DFT results

Crystal  Space group  Case  Method  Result  measured
antifluorite Rh2P (111) surface  -  -  DFT-r2SCAN  surface energy per unit area 1.72 J m⁻²  -
TiFe5  F-43m  (311) surface  DFT-r2SCAN  surface energy per unit area 2.49 J m⁻²  -
AlGa7Ag8O16 (100) surface  P1, #1  -  DFT-r2SCAN  surface energy per unit area 1.02 J m⁻²  -
Ni7La2  R-3m, #166  -  DFT-r2SCAN  cell volume per atom 14.7 Å³/atom  Ni7La2 (P63/mmc): volume 15.12 Å³/atom (diffraction)
Li2AgSn  F-43m  (110) surface  DFT-r2SCAN  surface energy per unit area 0.76 J m⁻²  -
Sc2CoAl4Ge2  I4/mmm  -  DFT-r2SCAN  formation enthalpy -0.62 eV/atom  -
AlIn2P3  Cc, #9  -  DFT-HSE06  theoretical bandgap 2.25 eV  -
L12 Al3Ho (211) surface  -  -  DFT-r2SCAN  surface energy per unit area 1.23 J m⁻²  -
ErWC2  R-3m  -  DFT-r2SCAN  cell volume per atom 12.2 Å³/atom  -
Al2MgSiN4  I-42m, #121  -  r2SCAN+rVV10  magnetic moment 0.00 μ_B/atom  -
Ti5GeSi2  I4/mcm, #140  -  DFT-r2SCAN  magnetic moment 0.00 μ_B/atom  -
Sn2CdBeP4  I-4, #82  -  DFT-r2SCAN  ρ_calc 4.45 g cm⁻³; energy above the convex hull of competing phases 27 meV/atom; cohesive energy 3.32 eV/atom  -
AlNi3La3 (001) surface  Cmcm, #63  NM calculation  DFT-r2SCAN  surface energy per unit area 0.92 J m⁻²  -
YPdSn2  Cmcm  (041) surface  DFT-r2SCAN  surface energy per unit area 0.67 J m⁻²  -
ZrNbNi6  P-6m2  -  DFT-PBEsol  bulk modulus B 215 GPa  -
Pb2Mg(BO3)2  C2/m  -  DFT-r2SCAN  formation enthalpy -2.22 eV/atom  -